Calculated properties

SCAN run on monoclinic KOH in P21/c finished: calculated band gap = 4.58 eV
HISS run on K2Ce(PO4)2 in I41/amd, on the r2SCAN structure finished: calculated band gap = 3.83 eV; vs measured: K2Ce(PO4)2 (P21/c): band gap 2.46 eV (optical absorption)
RPBE run on monoclinic LiCrGe2O6 in P21/c finished: calculated band gap = 1.56 eV
r2SCAN with its own U and V run on gamma-Ag2WO4, at the r²SCAN equilibrium geometry finished: calculated band gap = 2.08 eV; vs measured: band gap 3.21 eV (powder, diffuse reflectance)
DFT-PBEsol run on orthorhombic KY(TeO3)2 in Pnma finished: calculated band gap = 2.87 eV
HSEsol run on Pb3(B3O7)(NO3) in Pnma finished: calculated band gap = 4.49 eV
HSEsol run on orthorhombic Ba3Er2P4S16 in Pbcn (remark: 4f levels left out) finished: calculated band gap = 3.35 eV
vdW-DF3-opt2 run on monoclinic Ag2MoI4O14 in C2/c finished: calculated band gap = 1.62 eV